crystal	symmetry	case	functional	V/N [Å3/atom]	measured
monoclinic Pb₂CdP₂O₈	C2/c	-	r2SCAN+rVV10	13	-
tetragonal PtSm₂BaO₅	P4/mbm	-	r2SCAN	15	volume = 14.64 Å³/atom (diffraction)
hexagonal Ag₂Ca₃Si₄	P6̄2m	-	r2SCAN	22	-
trigonal Cu₂ThP₂	P3̄m1	-	r2SCAN+rVV10	18	volume = 18.18 Å³/atom (diffraction)
monoclinic PdNiO₄	P2/m	-	r2SCAN+rVV10	11	-
beta-trilithium vanadate	-	-	r2SCAN	11	volume = 10.65 Å³/atom (diffraction)
hexagonal Al₂Pt₃Ac	P6/mmm	-	PBE	19	-
tetragonal Pt₄LaB₄	P4₂/n	-	r2SCAN	14	-
tetragonal RuAc₂	I4/mcm	-	PBE	32	-
cubic In₃La₄Te	Pm3̄m	-	r2SCAN	36	-
Li6CaThN4	P2/m	-	r2SCAN	11	-
tetragonal Co₂Pr₂Si₂Cl	P4̄m2	-	r2SCAN	21	-
tetragonal IrRhLiSi₂	P4/nmm	-	r2SCAN	16	-
tetragonal sodium tetrathioarsenate (Na₃AsS₄)	P4̄2₁c	-	r2SCAN	22	-
tetragonal Rh₃Os	P4/mmm	-	PBE	14	-
antiperovskite CdNi₃N	-	-	PBE	11	volume = 11.40 Å³/atom (diffraction)
monoclinic Sn₄TeSe₃	Pm	-	vdW-DF-cx	28	-
orthorhombic potassium pentafluorobismuthate(III) (K₂BiF₅)	Cmcm	-	r2SCAN	18	-
hexagonal LaLiGe	P6̄2m	-	PBE	24	-
rhombohedral Pd₁₂Mg₄Pr₃Ca₃	R3m	-	r2SCAN	21	-
L21 InHfAu₂	-	-	PBE	20	volume = 17.28 Å³/atom (diffraction)
tetragonal Pd₅Y₂Sr₃	P4/mmm	-	r2SCAN	24	-
Ca2Sc3CO4	I4/mmm	no spin	r2SCAN	12	-
defect chalcopyrite zinc selenogallate	-	-	HSE06+D3	23	-
cubic Zn₄B₆O₁₃	I4̄3m	-	r2SCAN	9	volume = 9.05 Å³/atom (diffraction)
trigonal TlAs₂O₆	P3̄1m	-	r2SCAN	13	-
Pd2Pt3Ga	P63/mcm	-	PBEsol	15	-
tetragonal YSbTe	I4/mmm	-	r2SCAN+rVV10	28	-
cubic Sn₄Ir₄Sr₃	I4̄3m	-	r2SCAN+rVV10	24	-
tetragonal InLi₃Rb₂S₄	P4₂/nnm	-	r2SCAN	24	-
cubic SrBa₃O₄	Pm3̄m	-	r2SCAN	20	-
LiIrSe2	P-3m1	-	r2SCAN+rVV10	18	-